Computed values

FeCoGeSi (space group P21), +1.5% biaxial strain in the (001) plane | DFT (PBEsol) | highest spin magnetic moment among all atomic sites: 0.789 μB
EuZrF6 (space group Cmme) | PBE+U | highest spin magnetic moment among all atomic sites: 6.740 μB
NiAs-type CrTe (space group P6_3/mmc) | HSE06 hybrid DFT (remark: not the ground state) | highest spin magnetic moment among all atomic sites: 3.777 μB; vs experiment: ordered moment 2.45 μB (NiAs type, for Cr)
NbCoAl (space group Amm2) | DFT (PBE) | highest spin magnetic moment among all atomic sites: 0.010 μB
Li5CoMn2O8 (space group C2) | PBE+U | highest spin magnetic moment among all atomic sites: 3.090 μB
La2FeAlO6 (space group P4/mmm), at 20 GPa | vdW-DF-cx (remark: doubtful) | highest spin magnetic moment among all atomic sites: 1.424 μB
GdTl9Te6 (space group I4/m) | PBE+U | highest spin magnetic moment among all atomic sites: 6.890 μB
Cu2TlSe2O10 (space group C2/m), -1.5% biaxial strain in the (001) plane | HSE06 hybrid DFT | highest spin magnetic moment among all atomic sites: 0.415 μB
MnTiCl6, two-dimensional (2D) nanosheet, both in-plane lattice constants changed by -1.2% | DFT (PBE) | highest spin magnetic moment among all atomic sites: 4.323 μB
Ca2Cr2O5 (space group Pbam), +1% (001) biaxial strain | DFT (PBEsol) (remark: not the ground state) | highest spin magnetic moment among all atomic sites: 2.179 μB | energy relative to the unstrained structure: 1.290 meV per atom | mean in-plane stress σ∥ (positive = tensile): 1.714 GPa
Ca3YCrO6 (space group R-3c) | PBE+U | highest spin magnetic moment among all atomic sites: 2.870 μB
rutile NiF2 | r2SCAN meta-GGA | highest spin magnetic moment among all atomic sites: 1.692 μB; vs experiment: ordered moment 1.96 μB (rutile with small orthorhombic distortion below TN, single crystal, for Ni, 10 K, high-energy nonresonant magnetic x-ray diffraction)
Sr2TiMnO6 (space group P4/mmm) | DFT (PBE) (remark: not the ground state) | highest spin magnetic moment among all atomic sites: 2.438 μB
SbVO4 (space group I4_1md) | PBE+U | highest spin magnetic moment among all atomic sites: 1.890 μB
Hf4CrSi (space group P4/mcc) | DFT (PBE) | highest spin magnetic moment among all atomic sites: 0.000 μB
KMnAsO4 (space group Pna2_1) | r2SCAN meta-GGA | highest spin magnetic moment among all atomic sites: 4.520 μB
RbTlV2O6 (space group Pm) | PBE+U | highest spin magnetic moment among all atomic sites: 0.000 μB
ordered CoHg1.5Cd0.5 (space group Cmmm) | DFT (PBE) | highest spin magnetic moment among all atomic sites: 1.160 μB
BaNiSn4 (space group Pnma) | DFT (PBE) | highest spin magnetic moment among all atomic sites: 0.000 μB
LaFe4P12 (space group Im-3) | DFT (PBE) | highest spin magnetic moment among all atomic sites: 0.000 μB
CuFeC2O6 (space group R-3) | r²SCAN0 | highest spin magnetic moment among all atomic sites: 4.152 μB
Mn2Au3Ni3 (space group P-4m2), lattice parameters set to Mn2Pd3Ni3 values | DFT (PBE) | highest spin magnetic moment among all atomic sites: 3.777 μB
MnS (space group R-3m), -3.6% biaxial strain in the (0001) plane | r2SCAN meta-GGA | highest spin magnetic moment among all atomic sites: 4.219 μB; vs experiment: unstrained MnS (α, Fm-3m): ordered moment 5 μB (for Mn, low temperature, neutron diffraction)
TaMoIn6 (space group P4/mmm), +1.5% (100) biaxial strain | DFT (PBE) | highest spin magnetic moment among all atomic sites: 0.968 μB | energy relative to the unstrained structure: 3.993 meV per atom | mean in-plane stress σ∥ (positive = tensile): 1.927 GPa
NdOBr (space group Cmme), +1.5% [100] uniaxial strain, lateral dimensions fixed | PBE0 | highest spin magnetic moment among all atomic sites: 2.837 μB
PbBiFeTiO6 (space group Imm2), +1% (001) biaxial strain | DFT (PBEsol) | highest spin magnetic moment among all atomic sites: 3.868 μB | energy relative to the unstrained structure: 1.259 meV per atom | mean in-plane stress σ∥ (positive = tensile): 1.538 GPa
NaFe2F7 (space group Cmmm) | r2SCAN meta-GGA | highest spin magnetic moment among all atomic sites: 4.240 μB
MgCoO2 (space group P3m1) | DFT (PBE) (remark: not the ground state) | highest spin magnetic moment among all atomic sites: 2.525 μB
6H-Ba3Cr2WO9 (space group P6_3/mmc) | r2SCAN meta-GGA | highest spin magnetic moment among all atomic sites: 2.770 μB
LiMnOF2 (space group C2/c) | PBE+U | highest spin magnetic moment among all atomic sites: 3.940 μB
KBaCrO3 (space group Cmce) | r2SCAN meta-GGA | highest spin magnetic moment among all atomic sites: 2.820 μB
K4Cu3FeF12 (space group Amm2) | PBE+U | highest spin magnetic moment among all atomic sites: 4.390 μB